{"compound": "Kr", "space_group": "P6_3/mmc", "method": "SevenNet-0+D3(BJ) (machine-learned potential)", "volume [Å³ per atom]": 51.9}
{"compound": "SnGe", "space_group": "F-43m", "method": "GFN1-xTB (tight binding)", "remark": "without LO-TO splitting", "top optical phonon [cm⁻¹]": 229}
{"compound": "FrLiHgTe2", "space_group": "I-4m2", "method": "DFT (r2SCAN)", "mean electron mass [electron masses]": 0.13}
{"compound": "Hf4Se2TeS5", "space_group": "Cm", "method": "optB88-vdW", "calculated band gap [eV]": 0.53}
{"compound": "BeFe2Si", "space_group": "Fm-3m", "system": "on the lattice of CoFe2Si", "method": "DFT (PBEsol)", "mean distance to the nearest neighbour [Å]": 2.388, "mean distance from the Be site to its 8 nearest neighbours [Å]": 2.388}
{"compound": "PtMn", "space_group": "P4/mmm", "system": "+1% biaxial strain in the (100) plane", "method": "hybrid DFT (HSE06)", "calculated band gap [eV]": 0.00, "observed": "unstrained PtMn (P4/mmm): band gap = 0 eV (metallic, no gap)"}
{"compound": "MnFe5", "space_group": "Amm2", "method": "DFT (r2SCAN)", "net moment [μB per atom]": 2.63}
{"compound": "Sc3Al", "space_group": "Pm-3m", "method": "DFT-LDA", "bulk modulus [GPa]": 69}
{"compound": "MgZnHg2SeTe3", "space_group": "Pmm2", "method": "PET-OMat-S (machine-learned potential)", "volume [Å³ per atom]": 32.6}
{"compound": "Cs3MnO4", "space_group": "I-42m", "method": "DFT (r2SCAN)", "calculated band gap [eV]": 1.94}
{"compound": "GaAl7P2As6", "space_group": "Pm", "system": "(100) plane strained biaxially by +1%", "method": "DFT (PBEsol)", "hole mass (harmonic mean over directions) [m_e]": 0.251, "energy relative to the unstrained cell [meV/atom]": 1.784, "mean in-plane stress, positive in tension [GPa]": 1.299}
{"compound": "C10H7Sb3", "space_group": "P-1", "method": "HSE06+D3", "lattice constant a [Å]": 7.838, "lattice constant b [Å]": 8.333, "lattice constant c [Å]": 10.89, "density [g/cm³]": 2.534, "mean distance to the nearest neighbour [Å]": 1.348}
{"compound": "RbAlS2", "space_group": "C2/c", "method": "r2SCAN+D3(BJ)", "remark": "doubtful: it includes the strain energy of another functional's geometry", "energy of formation [eV per atom]": -1.57}
{"compound": "Hf2Zr2NbN5", "space_group": "R-3m", "method": "DFT (r2SCAN)", "volume [Å³ per atom]": 11.6}
{"compound": "Ni3Si", "space_group": "Fm-3m", "system": "on the lattice of Fe3Si", "method": "r2SCAN+rVV10", "density of states within about 0.2 eV of the Fermi level [states/eV per atom]": 0.687, "mean Fermi velocity [10⁵ m/s]": 4.478, "largest spin moment on one atom [μB]": 0.000}
{"compound": "Ge2Si11C", "space_group": "Imm2", "system": "(100) in-plane biaxial strain of +2.4%, no out-of-plane cell relaxation", "method": "DFT (r2SCAN)", "density of states within about 0.4 eV of the Fermi level [states/eV per atom]": 0.041, "energy relative to the unstrained cell [meV/atom]": 16.07, "mean in-plane stress, positive in tension [GPa]": 5.453}